Calculated properties

At the PBEsol level, wurtzite AlP in P63mc (-2% uniaxial strain along [1-100]) shows a low-frequency dielectric constant of 11. When unstrained AlP (F-43m) is measured, the static permittivity is 9.8 (compilation). According to SevenNet-l3i5 (machine-learned potential), the lanthanum iron aluminum oxide La₂FeAlO₆ in P4/mmm has a compression modulus of 102 GPa. According to PBE, ordered Mg₀.₂₅Cd₀.₂₅Zn₀.₅O in Cm has a formation energy of -1.6 eV atom⁻¹. According to PBEsol, Sn₃CO₈ in Cmmm has a formation energy of -1.0 eV atom⁻¹. At the HSE06@PBE level, the barium silver sulfide BaAg₂S₂ in P3̄m1 shows a theoretical band-gap energy of 2.0 eV. According to PBEsol, iron palladium in Pm3̄m (remark: not the ground state) has an a of 3.000 angstrom, a density ρ of 9.979 g/cm3 and a mean NN distance of 2.598 angstrom. According to vdW-DF-cx, niobium nitride in Fm3̄m (in the ZrN lattice) (remark: without LO-TO splitting) has an ω_max(Γ) of 243 cm⁻¹. According to PBE, the chromium manganese telluride CrMnTe₂ in P4/mmm has an a of 4.065 angstrom, a c of 5.753 angstrom, a density ρ of 6.325 g/cm3 and a mean NN distance of 2.874 angstrom. At the MACE-MPA-0 (machine-learned potential) level, In6P5As in P3m1 shows an elastic stiffness c44 of 23.38 GPa. According to MACE-MPA-0 (machine-learned potential), niobium arsenide in I4₁md has a Hill shear modulus of 96.12 GPa, a Hill-averaged Young's modulus of 244.1 GPa, an elastic stiffness c11 of 323.8 GPa, an elastic stiffness c12 of 144.8 GPa, an elastic stiffness c13 of 115.7 GPa and an elastic stiffness c33 of 225.5 GPa. According to TPSS, the magnesium lanthanum lutetium oxide MgLaLuO₄ in I4mm (remark: doubtful: it includes the strain energy of another functional's geometry) has a formation energy of -3.2 eV atom⁻¹. According to r2SCAN+rVV10, the gold yttrium hydride AuYH₄ in Cmmm has a DOS within ~0.2 eV of EF of 0.073 states/eV per atom. According to HSE06@PBE, ordered Cd₀.₅Hg₀.₅Br₂ in P4̄m2 (+0.75% (001) biaxial strain) has a theoretical band-gap energy of 2.8 eV. According to PET-OMAD-S (machine-learned potential), the scandium gallium aluminum nitride ScGa₃Al₂N₆ in Cm has a min. optical phonon freq. at Γ (imag. as negative) of 133.7 cm⁻¹. According to r2SCAN, Sn₃SiGe₂ in Imm2 (+2% (001) biaxial strain) has an average volume per atom of 29 A^3/atom. At the HSE06 level, a two-dimensional structure of zirconium ditelluride shows a theoretical band-gap energy of 0.0 eV. At the PBEsol level, the strontium lead niobium oxide SrPbNb₂O₆ in P4/mmm (ε_[001] = -1%, uniaxial) shows a DOS within ~0.2 eV of EF of 0.302 states/eV per atom. According to PBEsol, NiCoO2 in R-3m has a mean Fermi velocity ⟨vF⟩ of 2.169 10⁵ m/s. According to RPBE, the Cu-Pt-Ga compound Cu₆PtGa in P4/mmm (-3% biaxial strain in (110), no Poisson relaxation) has a theoretical band-gap energy of 0.0 eV. At the LDA level, Ti₄In₂CN in P3̄m1 shows a DOS within ~0.2 eV of EF of 0.401 states/eV per atom. According to PET-OMat-S (machine-learned potential), HfZr2O6 in Immm (at 16 GPa) has an average volume per atom of 10 A^3/atom. According to PBE, 14H-SiC in P3m1 (-1.2% biaxial strain in the (0001) plane) has an electron effective mass of 0.48 m₀. Measurements on unstrained SiC (alpha, wurtzite, P63mc) find an electron mass of 0.6 m_e (300 K). At the PBEsol level, Si₂CGe in R3m shows an average volume per atom of 15 A^3/atom. At the r2SCAN level, the tin zirconium telluride SnZrTe₃ in R3m shows an average volume per atom of 38 A^3/atom.